Computed values

Q: What does DFT-LDA give for Pt3 Zn1 (P6̄m2, No. 187)?
A: The D(E) averaged from about 0.2 eV below to about 0.2 eV above EF is 0.806 states/eV per atom and the average Fermi velocity is 4.842 10⁵ m/s.

Task: estimate the r2SCAN meta-GGA result for Al1 Ga2 Pd1 Pt2 Ti3 (Amm2, No. 38) (remark: doubtful: the average over energy may be far from the value at the Fermi level itself, and can even change the other way).
Answer: D(E) averaged from about 0.2 eV below to about 0.2 eV above EF 0.564 states/eV per atom

Task: estimate the r2SCAN meta-GGA result for delafossite PdCoO₂ (R3̄m, No. 166) (uniaxially strained by +1.5% along [0001]).
Answer: D(E) averaged from about 0.2 eV below to about 0.2 eV above EF 0.131 states/eV per atom, intraband plasma frequency ωp (isotropic average) 3.662 eV, intraband plasma frequency ωp (E ∥ ab) 4.480 eV, ρ × λ (directional average) 23.35 10⁻¹⁶ Ω m², basal-plane ρλ 15.59 10⁻¹⁶ Ω m² and E_strained − E_unstrained 3.580 meV/atom
As measured, PdCoO2 (R-3m) has a plasma energy of 0.285 eV (along c, at room temperature, from a fit to reflectance spectra, on a single crystal). As measured, unstrained PdCoO2 (R-3m) has a plasma energy of 4.13 eV (in the basal plane, Drude-Lorentz fit to infrared conductivity).

Q: What does AM05 give for HfCo2Ga (Fm-3m) (-1% uniaxial strain along [111])?
A: The D(E) averaged from about 0.2 eV below to about 0.2 eV above EF is 0.539 states/eV per atom, the average Fermi velocity is 3.172 10⁵ m/s, the spin polarization near the Fermi level is 37.80 %, the largest single-site spin moment (m_max) is 0.511 Bohr magnetons, the E_strained − E_unstrained is 1.149 meV/atom and the longitudinal stress in uniaxial tension (+) or compression (−) is -2.802 GPa.

Task: estimate the optB88-vdW result for NbVW2 (Cmmm).
Answer: D(E) averaged from about 0.2 eV below to about 0.2 eV above EF 0.735 states/eV per atom and average Fermi velocity 5.288 10⁵ m/s

Q: What does r2SCAN meta-GGA give for As2 Ba1 Cu1 (Cmcm, No. 63) (ε_biax = -0.5% in the (001) plane)?
A: The D(E) averaged from about 0.2 eV below to about 0.2 eV above EF is 0.314 states/eV per atom, the E_strained − E_unstrained is 0.451 meV/atom and the mean in-plane stress σ∥ (positive = tensile) is -0.576 GPa.

Task: estimate the OFR2 result for Ag1 Sn1 Zr1 (F4̄3m, No. 216).
Answer: D(E) averaged from about 0.2 eV below to about 0.2 eV above EF 0.650 states/eV per atom and average Fermi velocity 4.379 10⁵ m/s

Q: What does TM give for Co1 Cu3 (R3̄m, No. 166)?
A: The D(E) averaged from about 0.2 eV below to about 0.2 eV above EF is 0.729 states/eV per atom, the average Fermi velocity is 3.870 10⁵ m/s, the spin polarization near the Fermi level is -53.61 % and the largest single-site spin moment (m_max) is 1.666 Bohr magnetons.

Task: estimate the PBEsol+U result for Ce1 Cu1 Si1 (P6₃/mmc, No. 194).
Answer: D(E) averaged from about 0.2 eV below to about 0.2 eV above EF 2.151 states/eV per atom, spin polarization near the Fermi level 57.59 % and largest single-site spin moment (m_max) 0.584 Bohr magnetons
Measurements on it find an ordered moment of 1.25 μB (polycrystal, for Ce, 2.5 K, neutron powder diffraction).

Q: What does DFT (PBEsol) give for Ir5Pt (Cmmm)?
A: The D(E) averaged from about 0.2 eV below to about 0.2 eV above EF is 0.996 states/eV per atom, the G_VRH is 208.3 GPa, the VRH Young's modulus is 525.7 GPa, the Poisson's ratio (Voigt–Reuss–Hill average) is 0.262, the longitudinal wave speed cL in a polycrystal is 5.355 km/s and the speed of sound (shear waves, polycrystal) is 3.042 km/s.

Task: estimate the DFT (PBEsol) result for ordered Zr₁.₅Ti₁.₅C₂ (C2, No. 5).
Answer: D(E) averaged from about 0.2 eV below to about 0.2 eV above EF 0.623 states/eV per atom, G_VRH 81.98 GPa, VRH Young's modulus 215.3 GPa, Poisson's ratio (Voigt–Reuss–Hill average) 0.313, longitudinal wave speed cL in a polycrystal 7.236 km/s and speed of sound (shear waves, polycrystal) 3.775 km/s

Task: estimate the HSE06 hybrid DFT result for Bi2 Hf3 P2 Ta1 (P3m1, No. 156).
Answer: D(E) averaged from about 0.2 eV below to about 0.2 eV above EF 0.265 states/eV per atom